Within AM05, CdZnS2 (R3m) is found to have a volume of 22.1 Å³ per atom.

BeP<sub>2</sub>SSc<sub>2</sub> (P-6m2) was studied in SCAN, where its volume equals 21.2 Å³ per atom.

Within MACE-MPA-0 (machine-learned potential), hexagonal Mg<sub>2</sub>Ni is found to have a volume of 17.3 Å³ per atom. In the lab, Mg2Ni (P6222) shows a volume of 17.17 Å³/atom (diffraction).

Within MACE-MPA-0 (machine-learned potential), hexagonal O<sub>3</sub>Pr<sub>2</sub> (under biaxial strain of -2% in the (10-10) plane) is found to have a volume of 15.8 Å³ per atom. In experiments on unstrained O3Pr2 (P321), the volume is 15.40 Å³/atom (diffraction).

Within DFT (PBEsol), Ag<sub>2</sub>Cu<sub>4</sub>Ni (I4mm) (external pressure of 4 GPa) is found to have a volume of 12.4 Å³ per atom.

Within DFT (PBE), MoN<sub>2</sub>Ta (Pmm2) is found to have a volume of 10.6 Å³ per atom.

Within SevenNet-l3i5 (machine-learned potential), MgVPCl (P4/mmm) (remark: doubtful: it relaxed to a cell whose proportions differ from the given one's by over 8%) is found to have a volume of 18.9 Å³ per atom.

Ga<sub>2</sub>GeTe<sub>4</sub> (I-4m2) was studied in DFT (PBEsol), where its volume equals 26.4 Å³ per atom.

GeLiNiO<sub>4</sub> (Cmcm) was studied in PBE+U, where its volume equals 10.5 Å³ per atom.

Within DFT (PBEsol), MnN<sub>2</sub>Si (Pna2<sub>1</sub>) is found to have a volume of 10.4 Å³ per atom. Experimentally, it has a volume of 10.83 Å³/atom (diffraction).

NaPd<sub>2</sub> (P6<sub>3</sub>/mmc) (under biaxial strain of -1.2% in the (0001) plane) was studied in PET-MAD-S 1.6 (machine-learned potential), where its volume equals 17.5 Å³ per atom.

Within rev-vdW-DF2, BiO<sub>3</sub>Sc (P4mm) is found to have a volume of 14.5 Å³ per atom. Measurements on BiO3Sc (C2) find a volume of 13.73 Å³/atom (diffraction).

Co<sub>3</sub>Ni<sub>2</sub>Pd<sub>5</sub> (P3m1) (uniaxially strained by -1.5% along [11-20]) was studied in SevenNet-l3i5 (machine-learned potential), where its volume equals 13.3 Å³ per atom.

Within PET-OMat-S (machine-learned potential), Nb2HfN3 (Immm) (at 3 GPa) is found to have a volume of 11.2 Å³ per atom.

Bi<sub>2</sub>FeO<sub>6</sub>Sc (R3) (under biaxial strain of -1% in the (0001) plane) was studied in SevenNet-0 (machine-learned potential), where its volume equals 13.3 Å³ per atom.

Within DFT (PBEsol), B<sub>4</sub>Fe<sub>2</sub>Mo (Immm) (uniaxially strained by -0.5% along [010]) is found to have a volume of 8.1 Å³ per atom. Measurements on unstrained B4Fe2Mo (Immm) find a volume of 8.47 Å³/atom (diffraction).

Within DFT (r2SCAN), Ag<sub>3</sub>Bi<sub>2</sub>PSe<sub>6</sub> (P-3m1) is found to have a volume of 23.2 Å³ per atom.

Within PBE+D3(BJ), AlB<sub>3</sub>P<sub>4</sub> (P-6m2) is found to have a volume of 17.5 Å³ per atom.

Within MACE-MPA-0 (machine-learned potential), I<sub>3</sub>P<sub>3</sub>Sb<sub>4</sub> (Pm) (external pressure of 1 GPa) (remark: doubtful: it relaxed to a cell whose proportions differ from the given one's by over 8%) is found to have a volume of 32.3 Å³ per atom.

Within DFT (PBEsol), Si (Ia-3) is found to have a volume of 18.0 Å³ per atom. In experiments on it, the volume is 18.26 Å³/atom (diffraction).

Within DFT (PBE), Ge<sub>2</sub>TaZr (Cmmm) (external pressure of 5 GPa) is found to have a volume of 17.4 Å³ per atom.

Within MACE-MPA-0+D3(BJ) (machine-learned potential), Mo2S3Se (Pmc21) is found to have a volume of 18.3 Å³ per atom.

Within DFT (LDA), LiNiAl2 (Fm-3m) (at 4 GPa) is found to have a volume of 11.6 Å³ per atom.

Within DFT (PBE), ordered Mg<sub>0.25</sub>Zn<sub>0.75</sub>O (R3m) is found to have a volume of 12.3 Å³ per atom.

Within DFT (r2SCAN), AgPtRu<sub>2</sub> (P3m1) is found to have a volume of 14.9 Å³ per atom.

Within PBE+D3(BJ), Mo<sub>2</sub>Se<sub>8</sub>TaW (Pmm2) (under biaxial strain of -1.2% in the (010) plane) is found to have a volume of 19.7 Å³ per atom.

Within RPBE, body-centered cubic Nb is found to have a volume of 18.5 Å³ per atom. Measurements on it find a volume of 17.98 Å³/atom (diffraction).

Within RPBE, Ni<sub>3</sub>Pt (C2/m) (NM calculation) is found to have a volume of 12.5 Å³ per atom.

Within DFT (PBEsol), ScAl2N3 (Cmc21) is found to have a volume of 11.5 Å³ per atom.

Within PET-OMAD-S (machine-learned potential), Ba<sub>2</sub>MoO<sub>6</sub>Ti (P4/mmm) is found to have a volume of 12.8 Å³ per atom.

Within LAK, O<sub>2</sub>Sn (P6<sub>4</sub>22) is found to have a volume of 23.2 Å³ per atom. As measured, O2Sn (P42/mnm) has a volume of 11.92 Å³/atom (diffraction).

Within PET-OMat-S (machine-learned potential), anti-K2NiF4-type OSb<sub>2</sub>Sr<sub>4</sub> is found to have a volume of 31.2 Å³ per atom.